First-principles data

Crystal & Space group & Theory & Volume [Å3/atom] & experiment \\
\hline
MgCrSi & P4/nmm, #129 & DFT-r2SCAN & 16.6 & - \\
CoGaNbO₆ & Pc, #7 & r2SCAN+U & 9.9 & - \\
MgS (magnesium monosulfide) & F4̄3m, #216 & DFT-r2SCAN & 22.7 & MgS (Fm-3m): volume = 17.61 Å³/atom (diffraction) \\
TlTiTe₂ & P3̄m1, #164 & DFT-r2SCAN & 29.3 & - \\